Crystal & Symmetry & Case & experimental value & Method & Remark & Result \\
\hline
monoclinic CaLaN$_{4}$ & C2 & neutral V$_{\mathrm{La}}$ center, 24-atom supercell & - & HSE06 hybrid DFT & - & density of states within about 0.4 eV of the Fermi level 0.318 states/eV per atom \\
rhombohedral CoIrNiRh & R3m & - & - & GGA-PBEsol & - & longitudinal speed of sound in a polycrystal 5.795 km/s; transverse speed of sound in a polycrystal 3.199 km/s; elastic Debye temperature 459.1 K \\
CsFeMo₂O₈ & P-3m1, trigonal & neutral V_{Mo} center, 36-atom cell & - & PBEsol+DMFT & not the ground state & largest lasting moment of a d shell in the paramagnet 4.636 μB; largest instantaneous moment of a d shell 4.673 μB \\
tetragonal Ni$_{4}$Ti & I4/m & (110) slab, slab thickness = 7.9 Å & - & HSE12s & doubtful: it includes the strain energy of another functional's geometry & surface energy 2.15 J/m2 \\
tetragonal CaIr$_{3}$Ti$_{2}$ & P4/mmm & - & - & GGA-PBEsol & - & density of states within about 0.2 eV of the Fermi level 0.544 states/eV per atom; shear modulus (Hill average) 73.71 GPa; Young's modulus (Hill average) 191.1 GPa; elastic constant C11 264.6 GPa; elastic constant C12 77.04 GPa; elastic constant C13 114.7 GPa \\
rock-salt TiN & Fm-3m & - & - & DFT-LDA & - & density of states within about 0.4 eV of the Fermi level 0.418 states/eV per atom \\
trigonal HfS$_{6}$TaZr & P312 & atomically thin sheet, 1 monolayer & - & r²SCAN+D3(BJ) & - & density of states within about 0.2 eV of the Fermi level 0.419 states/eV per atom \\
rhombohedral F$_{3}$HgNa & R3c & - & - & HSE06 hybrid DFT & - & theoretical widest gap near the Fermi level 3.431 eV; theoretical gap between filled and empty levels 3.431 eV \\
tetragonal Ge$_{2}$HfNi & P4/nmm & - & - & MACE-MPA-0 (machine-learned potential) & - & lowest optical phonon at the zone centre (negative if imaginary) 79.45 cm⁻¹ \\
triclinic N$_{7}$PTi$_{5}$Zr$_{3}$ & P1 & near configuration & - & GGA-PBEsol & - & density of states within about 0.4 eV of the Fermi level 0.430 states/eV per atom \\
rock salt NpSe & - & - & - & r2SCAN meta-GGA & - & net magnetic moment 2.06 μB/atom \\
TaWSe3Te & Imm2 & neutral Se-on-Te antisite, 24-atom cell & - & r²SCAN+rVV10 & - & density of states within about 0.4 eV of the Fermi level 0.399 states/eV per atom \\
WSn3S5Se3 & Cm & neutral W interstitial, 24-atom cell, from the pure elements & - & rev-vdW-DF2 & doubtful: it includes the strain energy of another functional's geometry & formation energy -0.63 eV \\
hexagonal IrNi$_{2}$Zn$_{3}$Zr$_{3}$ & P-62m & Co$_{\mathrm{Ni}}$ center, site fraction 1/6 & - & r2SCAN meta-GGA & - & substitution energy 0.47 eV \\
L12 Pt$_{3}$Ti & Pm-3m & Fe$_{\mathrm{Ti}}$ center, site fraction 1/8 & - & optB88-vdW & doubtful: it includes the strain energy of another functional's geometry & substitution energy 2.30 eV \\
monoclinic La$_{2}$PtSn$_{2}$ & C2/m & - & - & GGA-PBEsol & - & elastic Debye temperature 219.9 K \\
rhombohedral AsTe$_{2}$Tl & R3m & (11-20) slab, slab thickness = 6.2 Å & - & HSE03 & - & theoretical smallest direct gap 1.009 eV \\
wurtzite InP & P6$_{3}$mc & - & InP (P63mc): band gap 1.42 eV (nanostructure, 300 K, photoluminescence) & GGA-PBEsol & - & theoretical widest gap near the Fermi level 0.651 eV; theoretical gap between filled and empty levels 0.651 eV \\
orthorhombic Mo$_{2}$S$_{8}$SnV & Imm2 & - & - & DFT-LDA & - & net magnetic moment 0.06 μB/atom \\
orthorhombic B$_{2}$MoV & Pmc2$_{1}$ & - & - & r2SCAN meta-GGA & - & bulk modulus 307 GPa \\
rhombohedral Au$_{4}$Ba$_{3}$ & R-3 & neutral V$_{\mathrm{Au}}$ center (site 3 of 3), 28-atom simulation cell, Au-rich chemical potentials & - & r2SCAN meta-GGA & - & formation energy 1.13 eV \\
tetragonal Hf$_{5}$Te$_{4}$ & I4/m & - & - & GGA-PBEsol & - & density of states within about 0.4 eV of the Fermi level 0.549 states/eV per atom \\
rhombohedral O$_{3}$SnSr & R-3c & Si$_{\mathrm{Sn}}$ center, site fraction 1/8 & - & r2SCAN meta-GGA & - & substitution energy -2.13 eV \\
tetragonal InNi$_{4}$Sn$_{6}$ & I-42m & (001) slab, slab thickness = 14.1 Å & - & HSE06 hybrid DFT & - & work function 4.58 eV \\
monoclinic CdHg$_{2}$Se$_{3}$ & Cc & - & - & r²SCAN+D3(BJ) & - & formation energy -0.40 eV/atom \\
rhombohedral FeNi$_{6}$ & R-3 & (10-11) slab, slab thickness = 8.2 Å & - & PBEsol+DMFT & - & largest lasting moment of a d shell in the paramagnet 2.594 μB; largest instantaneous moment of a d shell 2.788 μB \\
tetragonal AlFe$_{5}$Mn$_{2}$ & I4/mmm & - & - & HSE06 hybrid DFT & doubtful: the run may have ended in a false, metastable or unconverged electronic or spin state & density of states within about 0.2 eV of the Fermi level 0.333 states/eV per atom; spin polarisation near the Fermi level -49.52 %; largest spin moment on one atom 2.838 μB \\
orthorhombic NbO$_{5}$V & Pnma & Ta$_{\mathrm{V}}$ center, site fraction 1/4 & - & GGA-PBEsol & - & substitution energy -0.97 eV \\
monoclinic CdS$_{2}$Se$_{2}$Zn$_{3}$ & Pm & neutral Zn$_{\mathrm{Cd}}$ center, 32-atom supercell & - & r2SCAN meta-GGA & - & theoretical widest gap near the Fermi level 1.886 eV; theoretical gap between filled and empty levels 1.886 eV \\
orthorhombic N$_{2}$SiZn & - & Mn$_{\mathrm{Si}}$ center, site fraction 1/8 & - & r²SCAN+rVV10 & - & substitution energy 3.75 eV \\
tetragonal Cs$_{3}$NbO$_{8}$ & I-42m & neutral F$_{\mathrm{i}}$ center, 24-atom supercell & - & r2SCAN meta-GGA & - & theoretical widest gap near the Fermi level 2.497 eV; theoretical gap between filled and empty levels 0.794 eV \\
Mg3Y3Zn2Al & P-62m & (10-10) surface, 19.7 Å film & - & r2SCAN meta-GGA & - & surface energy 1.32 J/m2 \\